DFT results

crystal	space group	system	method	remark	result	experimental value
chalcopyrite CuGaSe2	I-42d	+1.2% shear strain between [110] and [001]	DFT-HSE06	-	calculated minimum direct band gap 1.375 eV; strain-induced change in total energy 0.416 meV/atom; shearing stress 0.505 GPa	unstrained CuGaSe2 (chalcopyrite, I-42d): band gap 1.73 eV (low temperature)
double perovskite LiLa2NbO6	-	-	DFT-HSE06	-	calculated minimum direct band gap 5.232 eV	-
Bi4Zr3O12	#139	-	r2SCAN+D3(BJ)	-	calculated minimum direct band gap 1.704 eV	-
CdLi4As2	#166	-	DFT-HSE06	doubtful	calculated minimum direct band gap 0.889 eV	-
PbMg2Se2Te	#71	-	PBE0	-	calculated minimum direct band gap 2.442 eV	-
CH3F2NOS	#2	under biaxial strain of +1% in the (100) plane	HSE06+D3	-	calculated minimum direct band gap 7.033 eV; strain-induced change in total energy -0.154 meV/atom; average in-plane stress (tensile positive) 0.160 GPa	-
Ga6AsP5	#21	-	DFT-PBEsol	-	calculated minimum direct band gap 1.393 eV	-
perovskite YScO3	-	+1.5% [100] uniaxial strain	DFT-PBEsol	-	calculated minimum direct band gap 4.421 eV	-
HgGaCl4	#2	+2.4% [100] uniaxial strain	DFT (LDA)	-	calculated minimum direct band gap 2.686 eV	-
F	#12	-	rVV10	-	calculated minimum direct band gap 2.001 eV	-
dolomite-type MgCdC2O6	#148	-	DFT-PBEsol	-	calculated minimum direct band gap 4.546 eV	-
C9H5N	P-1	at 0.5 GPa	AK13	-	calculated minimum direct band gap 3.162 eV	-
Lu3CuSnSe7	#173	-	CAM-B3LYP	-	calculated minimum direct band gap 4.739 eV	-
Tl3NbP2Cl2	#42	-	DFT-HSE06	-	calculated minimum direct band gap 1.724 eV	-
ordered Si0.5Ge0.5	#115	under biaxial strain of +0.5% in the (100) plane	B3LYP	-	calculated minimum direct band gap 1.752 eV; median ħω of optical transitions 5.094 eV	-
Ba2HfGeO6	#123	+2% [100] uniaxial strain, lateral dimensions fixed	DFT-PBEsol	-	calculated minimum direct band gap 1.855 eV	-
Rb2LaReN4	#82	at p = 0.5 GPa	HSE12s	-	calculated minimum direct band gap 2.935 eV	-
wolframite InTaO4	#13	+1% biaxial strain in (001), no Poisson relaxation	DFT-HSE06	-	calculated minimum direct band gap 5.391 eV; strain-induced change in total energy 2.734 meV/atom; average in-plane stress (tensile positive) 4.071 GPa	-
CdZnSSe	#186	-	r2SCAN0	-	calculated minimum direct band gap 3.161 eV	Cd0.5Zn0.5S0.5Se0.5 (wurtzite, P63mc): band gap 2.43 eV (film, 300 K, optical transmission)
Mg2SnSiAs4	#82	+2% biaxial strain in (100), no Poisson relaxation	DD-RSH-CAM	-	calculated minimum direct band gap 1.513 eV; median ħω of optical transitions 4.212 eV	-
Cs2UO4	#65	+2% [100] uniaxial strain	DFT-HSE06	-	calculated minimum direct band gap 4.020 eV; strain-induced change in total energy 0.596 meV/atom; uniaxial stress (tension positive) 0.345 GPa	-
NaCaScF6	#143	-	DFT-HSE06	-	calculated minimum direct band gap 8.836 eV	-
ordered SnS0.5Se0.5	-	2D slab, in-plane ε_xx = ε_yy = +2.25%	PBE0@PBE	-	calculated minimum direct band gap 2.037 eV	-
ScOI	#59	-	GLLB-SC	-	calculated minimum direct band gap 3.859 eV	-